Calculated properties

CsLiMnTe2 in #119, biaxial ε∥ = +0.8%, (001) plane by r²SCAN (remark: not the ground state) -> magnetic moment per atom 1.00 μB per atom
Ir4Co in #166 by GGA-PBEsol -> mean atomic volume 13.4 A^3/atom
InAl3N4 in Amm2 by GGA-PBEsol -> mean atomic volume 11.6 A^3/atom
ZrCuPdAl in F-43m by r²SCAN -> mean atomic volume 15.8 A^3/atom
ZnIr2S4 in #227, keeping the ZnIr2Se4 lattice by r²SCAN -> ⟨dNN⟩ 2.472 Å, ⟨d⟩ from the S site to its 4 NNs 2.488 Å
Al4CN2O in I-42m by HSE -> theoretical minimum vertical band gap 3.592 eV
B11 TiAu in P4/nmm by HSE (remark: without LO-TO splitting) -> highest optical phonon frequency at Γ 304 cm⁻¹
InGaAlN3 in #156, +1% uniaxial deformation along [0001] by r²SCAN -> unit-cell parameter a 3.257 Å, lattice parameter c 8.163 Å, volumetric mass density 5.616 g cm⁻³, ⟨dNN⟩ 1.948 Å, shortest In nearest-neighbour distance 2.090 Å, longest In–X distance (X = first-shell neighbor) 2.200 Å
Pb3STeSe in #12 by B1WC (remark: doubtful: it includes the strain energy of another functional's geometry) -> mixing energy relative to Pb3STe2 and Pb3SSe2 in the P-3m1 structure 13.88 meV atom⁻¹
Hg3ZnSe2Te2 in #38 by DFT-LDA -> formation energy per atom -0.24 eV atom⁻¹
CsBeP in #194 by GGA-PBEsol -> mean atomic volume 23.5 A^3/atom
Ga3Al2N2Sb3 in #160 by HSE -> mean atomic volume 21.4 A^3/atom
Ba2CaScSb2 in P-4m2 by r²SCAN+SOC -> mean atomic volume 35.2 A^3/atom
NbCu in #123, keeping the NbPt lattice by r²SCAN -> electron-phonon resistivity at 300 K 20.5 uOhm cm
hafnium trisulphide in #11, -4.5% uniaxial deformation along [010] by r²SCAN+rVV10 -> theoretical minimum vertical band gap 1.063 eV; vs measured: HfS3 (monoclinic ZrSe3-type, P21/m): smallest direct gap = 2.3 eV (nanostructure, UV-vis-NIR absorption)
BeZn2SSe2 in #44 by PBE0 -> theoretical band gap Eg 3.87 eV